## goethite (HFeO2) (Pnma), +1% biaxial strain in the (010) plane
DFT-PBE results
magnetic moment: 0.00 μB per atom

## HgSnSTe (No. 123)
DFT-PBEsol results
density of states within about 0.2 eV of the Fermi level: 0.375 states/eV per atom
mean Fermi velocity: 7.046 10⁵ m/s

## Fe2CoPd (No. 166)
DFT-PBEsol results
mean Fermi velocity: 2.611 10⁵ m/s
largest spin moment on one atom: 2.676 μB

## PbC2O4 (No. 2), biaxially strained by +0.5% in the (001) plane
rev-vdW-DF2 results
calculated smallest direct gap: 2.720 eV

## NdLaBr4, 2D form, ε_biax = +6% in plane
RPBE results
work function: 3.93 eV

## CdInAlO4 (No. 160)
DFT-PBEsol results
lowest optical phonon at the zone centre (negative if imaginary): 68.43 cm⁻¹

## AuCuIn8 (No. 21), biaxially strained by -1.5% in the (001) plane
DFT-PBEsol results
remark: doubtful
density of states within about 0.2 eV of the Fermi level: 0.370 states/eV per atom
energy relative to the unstrained cell: 3.858 meV/atom

## InScN2 (P3m1), at 6 GPa
DFT-PBEsol results
lattice constant a: 3.513 Å
lattice constant c: 5.302 Å
density: 5.502 g/cm³
mean distance to the nearest neighbour: 2.086 Å
shortest distance from N to its first shell of neighbours: 2.073 Å
longest distance from N to its first shell of neighbours: 2.156 Å

## SnO (Cmce)
DFT (LDA) results
remark: doubtful: it includes the strain energy of another functional's geometry
formation energy: -1.21 eV per atom
expt.: SnO (tetragonal, P4/nmm): formation enthalpy = -1.48 eV/atom

## CaAl2ZrO6 (No. 155)
DFT-PBE results
formation energy: -3.03 eV per atom

## CoSi2 (I4/mmm)
GFN1-xTB (tight binding) results
bulk modulus: 149 GPa
expt.: CoSi2 (Fm-3m): bulk modulus = 158 GPa (298 K, 660 Å film on Si(100), from fitted C11 and C12, Brillouin scattering)

## ZrNiSi2 (No. 123)
PET-OMat-S (machine-learned potential) results
volume: 14.6 Å³ per atom

## CoNiGeSi (P21), +1.2% uniaxial strain along [100]
DFT-PBE results
longest distance from Co to its first shell of neighbours: 2.877 Å
mean transverse strain: -0.404 %

## MoReS2Se2 (No. 187), biaxially strained by +0.5% in the (0001) plane
r2SCAN+D3(BJ) results
volume: 18.8 Å³ per atom

## hexagonal Gd2O3 (No. 164)
hybrid DFT (HSE06) results
remark: doubtful: the k-points may have missed a band edge, or a crossing of bands
calculated band gap: 5.58 eV
expt.: Gd2O3 (Ia-3): band gap = 5.2 eV

## HfTiSi2 (No. 11), uniaxially strained by -2.4% along [001], zero transverse strain
DFT-PBEsol results
mean distance to the nearest neighbour: 2.505 Å
shortest distance from Ti to its first shell of neighbours: 2.556 Å
longest distance from Ti to its first shell of neighbours: 2.800 Å

## Ta2Mo (Fmmm)
EAM (force field) results
shear modulus (Hill average): 81.37 GPa
Young's modulus (Hill average): 216.9 GPa
Poisson's ratio (Hill average): 0.333
longitudinal speed of sound in a polycrystal: 4.677 km/s
transverse speed of sound in a polycrystal: 2.341 km/s
elastic Debye temperature: 303.7 K

## WMoS3Se (P3m1), -1.5% biaxial strain in the (0001) plane
PBE+D3(BJ) results
lowest optical phonon at the zone centre (negative if imaginary): 33.66 cm⁻¹
mean electronic relative permittivity: 12.66
long-wavelength refractive index (mean over directions): 3.558

## Fe4Ta2O9 (P-3c1), +1.5% biaxial strain in the (0001) plane
DFT-PBE results
lattice constant a: 5.290 Å
lattice constant c: 14.13 Å
density: 7.075 g/cm³
mean distance to the nearest neighbour: 2.008 Å
shortest distance from Ta to its first shell of neighbours: 1.925 Å
longest distance from Ta to its first shell of neighbours: 2.144 Å
expt.: unstrained Fe4Ta2O9 (trigonal corundum-derived, P-3c1): a = 5.232, c = 14.238 Å (296 K, powder XRD)

## CdI2-type HfSe2, biaxially strained by +1.5% in the (0001) plane
r2SCAN+rVV10 results
volume: 25.8 Å³ per atom

## Ag3Cu3Sn2 (No. 6), +1.6% axial strain in the [001] direction
r2SCAN+D3(BJ) results
volume: 16.2 Å³ per atom

## K3W4O12 (No. 229), at a pressure of 8 GPa
DFT-PBEsol results
lattice constant a: 7.688 Å
density: 7.635 g/cm³
mean distance to the nearest neighbour: 2.046 Å
shortest distance from O to its first shell of neighbours: 1.922 Å
longest distance from O to its first shell of neighbours: 1.922 Å
change in volume: -3.219 %

## TiSTe, 2D form, uniaxial strain of +3% parallel to the shortest primitive vector
r2SCAN+SOC results
calculated band gap: 0.00 eV

## HfZr3O8 (C222)
DFT-PBE results
lowest optical phonon at the zone centre (negative if imaginary): 117.5 cm⁻¹

## HfGe2TiO8 (No. 12), biaxially strained by -2% in the (010) plane
hybrid DFT (HSE06) results
calculated band gap: 3.16 eV

## NaIn2 (I4/mmm)
MACE-MPA-0 (machine-learned potential) results
remark: without LO-TO splitting
highest zone-center phonon: 132 cm⁻¹

## BaSi6N8 (No. 44)
DFT-PBEsol results
formation energy: -1.29 eV per atom

## GeSi3 (R3m)
GFN1-xTB (tight binding) results
lowest optical phonon at the zone centre (negative if imaginary): 79.12 cm⁻¹

## Mn3Ge (No. 223)
DFT-PBEsol results
volume: 11.2 Å³ per atom

## B2 MgAu (No. 221), at a pressure of 12 GPa
LAK results
density of states within about 0.2 eV of the Fermi level: 0.240 states/eV per atom
mean Fermi velocity: 14.04 10⁵ m/s

## WMo2 (No. 164), -2.4% axial strain in the [0001] direction
PET-OMAD-S (machine-learned potential) results
energy relative to the unstrained cell: 7.412 meV/atom
uniaxial stress, positive in tension: -6.699 GPa

## Bi4Sn (I4/mmm)
PET-OMAD-S (machine-learned potential) results
shear modulus (Hill average): 12.21 GPa
Young's modulus (Hill average): 34.17 GPa
elastic constant C11: 62.75 GPa
elastic constant C12: 46.65 GPa
elastic constant C13: 55.65 GPa
elastic constant C33: 83.92 GPa